Simulation summary

Calculations on tetragonal La2MnHfO6 (P4/mmm) with DFT (PBEsol) yield a volume of 12.6 Å³ per atom.
With DFT (PBEsol), we obtain for cubic Cs3As (Fm-3m) (under an applied pressure of 2 GPa) a volume of 36.8 Å³ per atom. When Cs3As (P63cm) at ambient pressure is measured, the volume is 46.77 Å³/atom (293 K, diffraction).
Calculations on rhombohedral Mg2SnSiO6 (R3) (-1.5% strain applied along the [0001] axis) with DFT (PBEsol) yield a volume of 9.9 Å³ per atom.
Calculations on trigonal GaAl3B2N6 (P3m1) (under an applied pressure of 12 GPa) with SCAN yield a volume of 8.7 Å³ per atom.
With rev-vdW-DF2, we obtain for cubic Cs2AuInBr6 (Fm-3m) (under an applied pressure of 1 GPa) a volume of 32.9 Å³ per atom.
Calculations on rutile GeO2 (+2% strain applied along the [100] axis) with rigid-ion Morse (force field) yield a volume of 9.5 Å³ per atom. Experimentally, unstrained GeO2 (P42/mnm) has a volume of 9.21 Å³/atom (diffraction).
Calculations on hexagonal BAs (P6_3/mmc) (biaxially strained by +1.5% in the (0001) plane) with r2SCAN+rVV10 yield a volume of 19.0 Å³ per atom. In experiments on unstrained BAs (F-43m), the volume is 13.63 Å³/atom (diffraction).
With DFT (PBEsol), we obtain for hexagonal Mn2SSe (P-6m2) (+2% strain applied along the [1-100] axis) a volume of 16.1 Å³ per atom.
Calculations on monoclinic ScIn4GaN6 (C2/m) with DFT (PBEsol) yield a volume of 11.9 Å³ per atom.
With PW91, we obtain for 4H hexagonal Ag (relaxed from P63/mmc) a volume of 17.7 Å³ per atom. In experiments on Ag (P63/mmc), the volume is 18.04 Å³/atom (diffraction).
Calculations on tetragonal Mn2Fe2PtNi5 (P4mm) (+1% strain applied along the [001] axis) with PET-OMat-S (machine-learned potential) yield a volume of 12.1 Å³ per atom.
Calculations on cubic perovskite CsCaF3 with DFT-LDA yield a volume of 17.2 Å³ per atom.
Calculations on hexagonal Yb (P6_3/mmc) with DFT-LDA yield a volume of 33.8 Å³ per atom. Measurements on Yb (Fm-3m) find a volume of 41.28 Å³/atom (diffraction).
Calculations on Lu2Ga2AlN5 (I4mm) with MACE-MPA-0 (machine-learned potential) yield a volume of 11.3 Å³ per atom.
With DFT (PBE), we obtain for monoclinic CdGe2SiS5 (Cm) a volume of 20.8 Å³ per atom.
With PET-OMat-S (machine-learned potential), we obtain for orthorhombic VCuO4 (Imma) a volume of 11.7 Å³ per atom.
Calculations on Ga3Al3N2P4 (Cm) with SevenNet-0+D3(BJ) (machine-learned potential) yield a volume of 17.3 Å³ per atom.
Calculations on tetragonal Hf2ZrSnO8 (I-42m) with DFT (PBE) yield a volume of 11.6 Å³ per atom.
Calculations on Li3P (P6/mmm) with PET-OMat-S (machine-learned potential) yield a volume of 19.7 Å³ per atom. In experiments on Li3P (P63/mmc), the volume is 14.63 Å³/atom (167 K, diffraction).
Calculations on monoclinic GeSn3O4 (Cm) with rev-vdW-DF2 yield a volume of 17.1 Å³ per atom.
Calculations on MoSeTe (Imm2) (Imm2 order with 55% unlike pairs) with rev-vdW-DF2 yield a volume of 23.2 Å³ per atom.
Calculations on tetragonal Na3AsS4 (P-42_1c) (biaxially strained by -2.4% in the (100) plane) with DFT (PBE) yield a volume of 22.0 Å³ per atom.
Calculations on trigonal ReMoWSe9 (P3m1) with rSCAN yield a volume of 30.8 Å³ per atom.
Calculations on rhombohedral Gd2Zn17 (R-3m) with SevenNet-0 (machine-learned potential) yield a volume of 16.3 Å³ per atom. Experiment gives Gd2Zn17 (R-3m) a volume of 16.19 Å³/atom (diffraction).